Simulation summary

half-Heusler MnPdSb in F-43m, no spin; DFT (PBE); a-axis lattice constant 6.057 angstrom; density 8.464 g cm⁻³; mean nearest-neighbour (NN) spacing 2.623 angstrom [expt.: MnPdSb (C1_b half-Heusler, F-43m): a = 6.246 Å (298 K)]
ordered In0.75Ga0.25Se, 2D sheet, uniaxial ΔL/L0 = +2.4% along the in-plane direction orthogonal to a shortest lattice vector; DFT (PBE) (remark: doubtful); direction-averaged hole mass mh (harmonic mean) 2.529 mₑ
InSc5N6 in Cmmm, #65, +1.5% shear deformation between [100] and [001]; DFT-LDA (remark: doubtful: the gap is so narrow that the bands may be inverted); direction-averaged hole mass mh (harmonic mean) 0.356 mₑ
FeCo3Ni in Cm; DFT (PBEsol); cell volume per atom 10.5 A^3/atom
RhHfGe in P-62m, #189, (0001) plane strained biaxially by +2%; r2SCAN meta-GGA; a-axis lattice constant 6.701 angstrom; c 3.816 angstrom; density 11.89 g cm⁻³; mean nearest-neighbour (NN) spacing 2.620 angstrom; shortest Hf–neighbor distance in the first coordination shell 2.767 angstrom; maximum distance from Hf to its first-shell neighbors 3.471 angstrom [expt.: unstrained RhHfGe (P-62m): a = 6.591, c = 3.882 Å (X-ray powder diffraction)]
ordered HfTa0.5Nb0.5C2 in Imma, #74, Imma atomic arrangement with 62% mixed pairs; WC (remark: doubtful: it includes the strain energy of another functional's geometry); energy per atom referenced to the P2/m atomic arrangement 12.07 meV atom⁻¹
ZnBeSeTe in Pmm2, #25, (100) plane strained biaxially by +3.6%; HSE06@PBE; calculated smallest valence-to-conduction band gap at the same k-point 1.806 eV
Mg2PdZn in P4/mmm, -2% uniaxial strain along [110]; DFT (PBE); softest optical mode frequency at q = 0 (negative if unstable) 119.7 cm⁻¹
ordered In0.5Ga0.25Al0.25Sb in P3m1, #156, (0001) plane strained biaxially by -2.4%; DFT (PBEsol); εzz (z normal to the (0001) plane) 1.292 %
In4PAs2Sb in Amm2; GFN1-xTB (tight binding); cell volume per atom 28.8 A^3/atom
CrP in I4/mmm, #139; DFT (PBE); cell volume per atom 14.5 A^3/atom [expt.: CrP (Pnma): volume = 12.47 Å³/atom (diffraction)]
WGeSi in Cmcm; MACE-MPA-0 (machine-learned potential); cell volume per atom 14.4 A^3/atom